{"formula": "ordered CoGe0.5Si0.5", "sg": "P21", "case": "uniaxial strain ε = -1% along [010]", "xc": "CHGNet 0.3.0 (machine-learned potential)", "average volume per atom [Å³/atom]": 11.6}
{"formula": "Ca2Ti4V2O13", "sg": "C2/m", "xc": "PBE+U", "total magnetic moment per atom [μB/atom]": 0.19}
{"formula": "LiBiCl4", "sg": "C2/m", "xc": "PBE+D3(BJ)", "remark": "without LO-TO splitting", "ω_max(Γ) [1/cm]": 267}
{"formula": "ordered Hf0.5Ti0.5O2", "sg": "I-4m2", "case": "biaxial ε_∥ = +2%, (001) plane", "xc": "PBEsol", "average electronic part of the relative permittivity": 5.470, "isotropically averaged refractive index n(λ → ∞)": 2.339, "n_e − n_o": -0.138, "expt.": "Hf0.5Ti0.5O2 (orthorhombic, Pbcn): refractive index 2.2 (film, at 550 nm, annealed, XPS Hf:Ti 0.38:0.62)"}
{"formula": "ordered Mg0.5Cd0.5S", "sg": "R-3m", "case": "biaxial ε_∥ = -1.5%, (0001) plane", "xc": "LDA", "hole effective mass (harmonic mean over directions) [m_0]": 0.674, "strain energy E_s [meV per atom]": 4.124, "mean in-plane normal stress in the tension-positive convention [GPa]": -2.451}
{"formula": "V2Hf2S7Se", "sg": "P3m1", "xc": "LDA", "density of states N(E) averaged over approximately E_F ± 0.4 eV [states/eV per atom]": 0.463, "near-E_F spin polarization [%]": 44.57, "highest spin magnetic moment among all atomic sites [μB]": 1.020}
{"formula": "Zn6MnO8", "sg": "Fm-3m", "xc": "r2SCAN", "highest spin magnetic moment among all atomic sites [μB]": 2.562}
{"formula": "Sr2HfGeO6", "sg": "Fm-3m", "xc": "r2SCAN", "density ρ [g/cm3]": 7.042, "mean nearest-neighbour distance [Å]": 2.090, "a-axis length [Å]": 7.898, "average distance from the Ge site to its 6 nearest neighbors [Å]": 1.893}
{"formula": "ordered Zn1.5Mg1.5N2", "sg": "P2/m", "xc": "PBE", "ΔE_f [eV/atom]": -0.28}
{"formula": "ordered Ta0.2Nb0.8N", "sg": "Cm", "case": "uniaxial strain ε = -2% along [001]", "xc": "PBE", "density of states N(E) averaged over approximately E_F ± 0.2 eV [states/eV per atom]": 0.106}
{"formula": "copper monoxide (CuO)", "sg": "P63/mmc", "case": "under 3 GPa pressure", "xc": "PBE", "calculated E_g [eV]": 0.00}
{"formula": "Ga2AlN3", "sg": "Immm", "case": "uniaxial strain ε = -0.5% along [001]", "xc": "HSE06@PBE", "calculated lowest direct bandgap [eV]": 2.720, "expt.": "Ga2AlN3 (alloy, P63mc): band gap 4.09 eV (film, photoluminescence peak)"}
{"formula": "AlSc2Ga3N6", "sg": "P3m1", "case": "uniaxial strain ε = -1% along [0001]", "xc": "PBEsol", "a-axis length [Å]": 3.051, "lattice parameter c [Å]": 14.55, "density ρ [g/cm3]": 5.806, "mean nearest-neighbour distance [Å]": 2.120, "shortest Ga–neighbor distance in the first coordination shell [Å]": 2.113, "longest Ga–neighbour distance in the first coordination sphere [Å]": 2.149}
{"formula": "Ni-diopside (CaNiSi2O6)", "xc": "PBE+U", "highest spin magnetic moment among all atomic sites [μB]": 1.761}
{"formula": "ordered Cd0.75Zn0.25S0.25Se0.75", "sg": "Cm", "case": "biaxial ε_∥ = +1%, (001) plane", "xc": "PET-OMAD-S (machine-learned potential)", "strain energy E_s [meV per atom]": 1.079, "mean in-plane normal stress in the tension-positive convention [GPa]": 0.681}
{"formula": "Ba2TaOsO6", "sg": "P4/mmm", "xc": "optB88-vdW", "average volume per atom [Å³/atom]": 13.7}
{"formula": "MnNiP2S6", "sg": "C2", "case": "biaxial ε_∥ = +1.2%, (001) plane", "xc": "rev-vdW-DF2", "total magnetic moment per atom [μB/atom]": 0.30}
{"formula": "AgCu2Bi", "sg": "F-43m", "case": "on the lattice of AgCu2Sn", "xc": "PBEsol", "mean nearest-neighbour distance [Å]": 2.721, "average distance from the Bi site to its 8 nearest neighbors [Å]": 2.721}
{"formula": "ordered W0.5Mo0.5Se2", "sg": "P-6m2", "case": "uniaxial strain ε = -0.75% along [0001]", "xc": "PBE+D3(BJ)", "remark": "without LO-TO splitting", "ω_max(Γ) [1/cm]": 349}
{"formula": "MgAuZn2", "sg": "Fm-3m", "xc": "PET-OMat-S (machine-learned potential)", "remark": "without LO-TO splitting", "ω_max(Γ) [1/cm]": 232}
{"formula": "YAlTaNbO8", "sg": "P2", "case": "uniaxial strain ε = +1% along [010]", "xc": "PBE", "hole effective mass (harmonic mean over directions) [m_0]": 1.855, "strain energy E_s [meV per atom]": 0.418, "uniaxial stress (tension positive) [GPa]": 1.329}
{"formula": "Ba2ZrSnO6", "sg": "P4/mmm", "xc": "HSE06@PBE", "calculated E_g [eV]": 4.06, "expt.": "BaZr0.5Sn0.5O3 (alloy, Pm-3m): band gap 4.2 eV (UV-vis diffuse reflectance at room temperature)"}
{"formula": "CoNi2Cu2", "sg": "R3m", "case": "biaxially strained by +1% in the (0001) plane, cell otherwise fixed", "xc": "EAM (force field)", "strain energy E_s [meV per atom]": 2.558, "mean in-plane normal stress in the tension-positive convention [GPa]": 3.500}
{"formula": "PbSi3O8", "sg": "Immm", "xc": "PBEsol", "average volume per atom [Å³/atom]": 9.4}